DFT results

Compound & Space group & System & Functional & Result & experimental value \\
\hline
SnTiS4 & - & two-dimensional crystal, both in-plane lattice constants changed by +2% & PBE & electron affinity 6.3 eV & - \\
platinum(IV) sulfide (PtS2) & P-3m1 & +2% [1-100] uniaxial strain & GFN1-xTB (tight binding) & volume 17 Å3/atom & unstrained PtS2 (P-3m1): volume 18.26 Å³/atom (diffraction) \\